DFT results

According to PET-OMat-S (machine-learned potential), delta-Ni2Al3 has a volume of 13.8 Å3/atom.

As measured, SnPbS2 (teallite, Pnma) has a density of 6.36 g/cm³ (measured specific gravity). At the DFT (PBEsol) level, SnPbS2 (space group P4/mmm) shows a length of lattice vector a of 4.122 Å, a lattice constant c of 5.824 Å, a mass density of 6.545 g cm⁻³, a ⟨d_NN⟩ of 2.912 Å, a minimum first-shell coordination distance d_min of Pb of 2.912 Å and a maximum first-shell bond length around lead of 2.915 Å.

At the DFT (PBEsol) level, W2VSi3 (space group Cm) shows a formation energy per atom of -0.31 eV/atom.

At the r²SCAN+D3(BJ)-ATM level, YInGa6N8 (space group C2/m) shows a formation energy per atom of -0.32 eV/atom.

According to DFT (PBEsol), WSnS2Te2 (space group Imm2) (+1% biaxial strain in the (100) plane) has a maximum first-shell bond length around tin of 3.110 Å and a lattice strain Δd/d_0 of the (100) planes of -0.329 %.

According to rev-vdW-DF2, B82 Ni2In (remark: doubtful) has a density of states N(E) averaged over approximately E_F ± 0.2 eV of 0.654 states/eV per atom.

At the DFT (PBE) level, Fe3Co2Ni (space group P-3m1) (remark: doubtful: it includes the strain energy of another functional's geometry) shows a formation energy per atom of 0.00 eV/atom.

According to vdW-DF-cx, ScKH2F2 (space group R3m) (remark: doubtful) has a direction-averaged hole mass m_h (harmonic mean) of 3.528 m0.

At the SevenNet-0 (machine-learned potential) level, a two-dimensional (2D) nanosheet of HfSnSe4 (-1% uniaxial strain along a shortest lattice vector) shows an energy difference ΔE with respect to the unstrained lattice of 0.540 meV/atom and an in-plane uniaxial stress (+ tensile, − compressive) of -0.412 N/m.

At the DFT-LDA level, half-Heusler LiAuSb (+1.5% uniaxial strain along [110]) shows an electronic density of states at the Fermi level N(E_F) of 0.399 states/eV per atom, a Fermi-surface average of v_F of 8.362 10⁵ m/s, an energy difference ΔE with respect to the unstrained lattice of 0.420 meV/atom and a stress along the uniaxial loading direction (positive for tension) of 0.463 GPa.

At the rVV10 level, Bi4S3Te3 (space group C2/m) shows a formation energy per atom of -0.31 eV/atom.

According to HSE06 hybrid DFT, PbGe2SiO8 (space group Pmmm) (on the lattice of SnGe2SiO8) has a calculated energy gap of 2.29 eV.

At the DFT-LDA level, LaLuN2 (space group P4/mmm) shows a frequency of the lowest Γ-point optical mode (negative values denote imaginary frequencies) of -441.4 1/cm.

Experiment gives unstrained Li2MgMn3O8 (cation-ordered cubic spinel, P4332) an ordered moment of 3 μB (powder, for Mn, 1.8 K, SQUID magnetisation isotherm up to 7 T). According to DFT (PBEsol), Li2MgMn3O8 (space group R-3m) (-2.4% biaxial strain in the (0001) plane, other dimensions held) has a largest on-site spin moment of 2.693 μB.

Experiment gives unstrained SiO2 (rutile (stishovite), P42/mnm) a highest zone-centre phonon of 967 cm⁻¹ (Raman scattering). According to vdW-DF2, SiO2 (space group P6222) (+0.5% uniaxial strain along [0001]) (remark: without LO-TO splitting) has a top zone-centre optical mode of 1125 1/cm.

At the DFT (PBE) level, Rb3BiSbCl9 (space group P3m1) shows a volume of 34.9 Å3/atom.

At the HSEsol level, a two-dimensional (2D) nanosheet of ScTeCl (+3% biaxial strain in its plane) shows a calculated smallest direct gap of 2.506 eV.

When AlSb (F-43m) is measured, the bulk modulus is 59 GPa (polycrystal, 298 K). At the DFT (PBEsol) level, AlSb (space group Pa-3) shows a bulk modulus K of 54 GPa.

According to DFT (PBE), CoCuAl (space group Imma) (at 12 GPa) has a density of states N(E) averaged over approximately E_F ± 0.2 eV of 0.578 states/eV per atom, a spin polarisation in the vicinity of the Fermi level of -33.65 % and a largest on-site spin moment of 0.862 μB.

According to DFT (PBE), a sheet of Zr2S2SeTe (+3% biaxial strain in its plane) has an energy difference ΔE with respect to the unstrained lattice of 15.66 meV/atom and an average in-plane stress σ_2D (+ tensile, − compressive) of 1.994 N/m.

According to PET-OMat-S (machine-learned potential), EuNaInHg (space group P4/nmm) has an elastic constant C44 of 17.60 GPa, a Poisson's ratio from the Hill-averaged bulk and shear moduli of 0.288, a longitudinal sound speed in the polycrystalline material of 2.387 km/s, a v_t (polycrystal) of 1.301 km/s and a Debye temperature (elastic) of 142.0 K.

At the DFT (PBEsol) level, Mn2OSe (space group P-4m2) (-2% biaxial strain in the (001) plane) shows a net magnetization of 0.00 μ_B/atom.

At the GFN1-xTB (tight binding) level, a sheet of ZrSe2 (+2.4% uniaxial strain along a shortest lattice vector, other dimensions held) shows an energy difference ΔE with respect to the unstrained lattice of 3.620 meV/atom and an in-plane uniaxial stress (+ tensile, − compressive) of 1.099 N/m.

At the DFT (PBEsol) level, V3Si (space group P63/mmc) shows a density of states N(E) averaged over approximately E_F ± 0.2 eV of 1.434 states/eV per atom, a spin polarisation in the vicinity of the Fermi level of -5.71 % and a largest on-site spin moment of 0.107 μB.